Simulation summary

CoCaSb2 [P4/nmm] by DFT-PBEsol => cell volume per atom 22.3 Å^3/atom
Ni2PtGe4 [R-3m] by DFT-PBEsol => cell volume per atom 15.1 Å^3/atom
Zr4NS [I4_1md] by MACE-MPA-0 (machine-learned potential) => cell volume per atom 18.6 Å^3/atom
In3AlZn4La4 [Pm] by MACE-MPA-0 (machine-learned potential) => cell volume per atom 25.1 Å^3/atom
TiZrHf2N4 [P3m1] by PET-OMAD-S (machine-learned potential) => cell volume per atom 10.9 Å^3/atom
Ag3TeSe3F [R3m] by DFT-r2SCAN => cell volume per atom 26.7 Å^3/atom
RuO2 [Pa-3] by DFT-PBEsol => cell volume per atom 9.3 Å^3/atom [measured: RuO2 (P42/mnm): volume 10.45 Å³/atom (diffraction)]
CdKRbO2 [I4mm] by DFT-r2SCAN => cell volume per atom 23.0 Å^3/atom
KCrS2 [P-3m1] by DFT-PBEsol => cell volume per atom 19.8 Å^3/atom [measured: KCrS2 (R-3m): volume 19.99 Å³/atom (diffraction)]
Cu2Au5 [C2/c] by DFT-PBEsol => cell volume per atom 15.5 Å^3/atom
RhCo7Cr [Imm2] by MACE-MPA-0 (machine-learned potential) => cell volume per atom 11.4 Å^3/atom
BiAuPtBaSb [P2_1/m] by SevenNet-l3i5 (machine-learned potential) => cell volume per atom 27.3 Å^3/atom
Sn2Ta [I4/mcm] by SOGGA => cell volume per atom 21.6 Å^3/atom [measured: Sn2Ta (Fddd): volume 22.04 Å³/atom (diffraction)]
Pd3Zn2O8 [C2/m] by DFT-HSE06 => cell volume per atom 11.2 Å^3/atom
AlY4Se2 [Cmcm] by MACE-MPA-0 (machine-learned potential) => cell volume per atom 26.4 Å^3/atom
Pb3SnMo12 [Fm-3] by PET-OMat-S (machine-learned potential) => cell volume per atom 17.1 Å^3/atom
ordered BaSe0.5Te0.5 [R-3m] by DFT-r2SCAN => cell volume per atom 40.2 Å^3/atom
PtSn2NbSe8 [P2/m] by SCAN+rVV10 => cell volume per atom 24.9 Å^3/atom
PtCu4 [I4/m] by DFT-r2SCAN => cell volume per atom 12.3 Å^3/atom
V2CrW [Imm2] by DFT-r2SCAN => cell volume per atom 13.4 Å^3/atom
MoVTi3C5 [Cm] by HSEsol => cell volume per atom 9.5 Å^3/atom
CrTaTi [Imma] by DFT-r2SCAN => cell volume per atom 15.2 Å^3/atom
ZnBeGe2As4 [I-4] by DFT-r2SCAN => cell volume per atom 21.1 Å^3/atom
CuIr3Y4 [P4/mmm] by BEEF-vdW => cell volume per atom 20.7 Å^3/atom